DFT results

MnCrHf2 (space group Fm-3m), [111] axis strained by -3%, remaining dimensions unchanged by r2SCAN+SOC => density of states within about 0.2 eV of the Fermi level 0.674 states/eV per atom, largest spin moment on one atom 2.579 μB, largest orbital moment on one atom, in size 0.088 μB
Rh6NbTa (space group P4/mmm), -4.5% biaxial strain in (001), no Poisson relaxation by PBEsol => density of states within about 0.2 eV of the Fermi level 0.475 states/eV per atom, energy relative to the unstrained cell 138.7 meV/atom, mean in-plane stress, positive in tension -38.40 GPa
CuFeSbAsS6 (space group R3) by PBEsol => density of states within about 0.2 eV of the Fermi level 0.509 states/eV per atom, spin polarisation near the Fermi level -0.32 %, largest spin moment on one atom 0.311 μB
Hf2ZrS4Te2 (space group P-3m1) by vdW-DF3-opt2 => density of states within about 0.2 eV of the Fermi level 0.259 states/eV per atom
ZnPtSr2 (space group R3m) by r²SCAN => density of states within about 0.2 eV of the Fermi level 0.529 states/eV per atom
Ca2FeMoO6 (space group P4/mmm), on the lattice of Sr2FeMoO6 by PBEsol => density of states within about 0.2 eV of the Fermi level 0.285 states/eV per atom, spin polarisation near the Fermi level -36.64 %, largest spin moment on one atom 3.384 μB; vs lab value: unstrained Ca2FeMoO6 (P21/c): ordered moment = 4 μB (for Fe, neutron diffraction)
FeNi3Ag (space group Cmcm) by HISS => density of states within about 0.2 eV of the Fermi level 0.284 states/eV per atom, spin polarisation near the Fermi level -26.99 %, largest spin moment on one atom 3.430 μB
MgNi5 (space group Cmmm) by HSE06 => density of states within about 0.2 eV of the Fermi level 0.316 states/eV per atom, spin polarisation near the Fermi level -42.06 %, largest spin moment on one atom 0.804 μB
ScSmP2 (space group R-3m), using the LaScP2 cell parameters by r²SCAN => density of states within about 0.2 eV of the Fermi level 0.761 states/eV per atom, mean Fermi velocity 1.711 10⁵ m/s, spin polarisation near the Fermi level 78.86 %, largest spin moment on one atom 5.083 μB
Y2CoTiO6 (space group R-3) by r²SCAN => density of states within about 0.2 eV of the Fermi level 0.497 states/eV per atom, spin polarisation near the Fermi level -100 %, largest spin moment on one atom 2.552 μB
CuPd (space group P4/mmm), using the AuCu cell parameters by mBEEF => density of states within about 0.2 eV of the Fermi level 0.569 states/eV per atom, mean Fermi velocity 5.504 10⁵ m/s
Ga3Co4Fe (space group R-3m) by PBEsol => density of states within about 0.2 eV of the Fermi level 0.462 states/eV per atom, spin polarisation near the Fermi level 45.28 %, largest spin moment on one atom 2.725 μB
CoFe2Zn (space group P4mm) by MVS => density of states within about 0.2 eV of the Fermi level 0.719 states/eV per atom, mean Fermi velocity 2.862 10⁵ m/s, spin polarisation near the Fermi level -61.49 %, largest spin moment on one atom 2.853 μB
ZnPd3Y2Si4 (space group P-4m2) by r2SCAN+D3(BJ) => density of states within about 0.2 eV of the Fermi level 0.283 states/eV per atom
MoTi3N4 (space group R-3m), +2% equibiaxial strain in (0001) by r²SCAN => density of states within about 0.2 eV of the Fermi level 0.473 states/eV per atom, energy relative to the unstrained cell 11.16 meV/atom, mean in-plane stress, positive in tension 9.435 GPa
rutile VO2 (space group P4_2/mnm), +1.5% axial strain in the [110] direction by LDA => density of states within about 0.2 eV of the Fermi level 0.587 states/eV per atom, spin polarisation near the Fermi level 69.70 %, largest spin moment on one atom 0.953 μB